First-principles data

| compound | symmetry | system | theory | remark | theoretical band-gap energy [eV] | experiment |
|---|---|---|---|---|---|---|
| rhombohedral SnBeAs₂(112̄0) surface | R3m, no. 160 | 6.0-Å-thick slab | DFT-HSE06 | doubtful: the gap is so narrow that the bands may be crossed or inverted | 0.13 | - |
| Sr3GaN3 | P63/m | - | HSE06@PBE | - | 1.54 | - |
| Cr3Si | Pm-3n | - | DFT-r2SCAN | - | 0.00 | band gap = 0 eV (A15, metallic, no gap) |
| Ga3PAs2 | P3m1 | - | PBE0@PBE | - | 2.36 | - |
| AlTi₂N MAX phase(112̄0) surface | - | 7.5-Å-thick slab | DFT (LDA) | - | 0.00 | bulk AlTi2N (MAX phase, P63/mmc): band gap = 0 eV (a metal, no gap) |
| epsilon-Fe(0001) surface | - | 3.8-Å-thick slab | DFT-r2SCAN | doubtful | 0.00 | bulk Fe (phase not stated): band gap = 0 eV (a metal, no gap) |
| ZrHf₃SeS₇ | - | two-dimensional crystal | PBE0@PBE | - | 2.70 | - |
| monoclinic Y₂Ge₂O₇ | C2/m, no. 12 | - | HSE06@PBE | - | 5.91 | - |
| pyrite-type PdAs₂(001) surface | - | 6.0-Å-thick slab | DFT-r2SCAN | doubtful: the gap is so narrow that the bands may be crossed or inverted | 0.14 | - |
| rutile MoO₂(100) surface | P4₂/mnm, no. 136 | 11.7-Å-thick slab | DFT (LDA) | - | 0.00 | - |
| rhombohedral MgSiTe₃ | R3m, no. 160 | two-dimensional crystal, 2-layer | DFT-r2SCAN | - | 0.00 | - |
| Heusler GaMnCo₂ | - | - | DFT-PBEsol | - | 0.00 | band gap = 0 eV (a metal, no gap) |
| alpha-ThSi2-type SrSi₂(100) surface | - | 6.6-Å-thick slab | rev-vdW-DF2 | - | 0.00 | bulk SrSi2 (P4332): band gap = 0.04 eV (polycrystal, electrical transport) |
| rhombohedral BiI₃ | R3̄, no. 148 | two-dimensional crystal, 2-layer | PBE0@PBE | - | 3.84 | BiI3 (6-layer polytype, R-3): band gap = 2.8 eV (film, 1 layer, scanning tunnelling spectroscopy) |
| rhombohedral Ca₂NBr(112̄0) surface | R3̄m, no. 166 | 3.7-Å-thick slab | DFT-PBEsol | - | 1.14 | - |
| KO₃Cl | - | (010) surface slab, about 11 Å thick, with selenium in place of the outermost oxygen | DFT-PBEsol | - | 2.32 | - |
| orthorhombic HgCd₂STe₂(010) surface | Imm2, no. 44 | 8.9-Å-thick slab | DFT (LDA) | - | 0.77 | - |
| cubic PbCsBr₃ | - | - | GLLB-SC | - | 2.96 | - |
| NbTa₂P₃ | - | (101̄0) surface slab, film thickness ca. 10 Å, Miller–Bravais indices {11-20} in the hexagonal parent, W substitution at the outermost Ta positions | DFT-PBEsol | - | 0.00 | - |
| tetragonal Bi₂Rb | I4₁/amd, no. 141 | - | DFT-PBE | - | 0.00 | Bi2Rb (Fd-3m): band gap = 0 eV (a metal, no gap) |
| W₂Ta | - | (101̄0) surface slab, approx. thickness: 8 Å, orientation: {211} (parent cubic basis) | DFT-r2SCAN | - | 0.00 | - |
| cubic In₃SrLiP₄ | P4̄3m, no. 215 | - | HSE06@PBE | - | 1.06 | - |
| LuScSbBi | - | (112̄0) surface slab, slab thickness of about 9 Å | HSEsol | - | 0.00 | - |
| trigonal Ga₁₂Te₉SeS₂ | P31m, no. 157 | - | HSE06+D3(BJ)-ATM | - | 0.90 | - |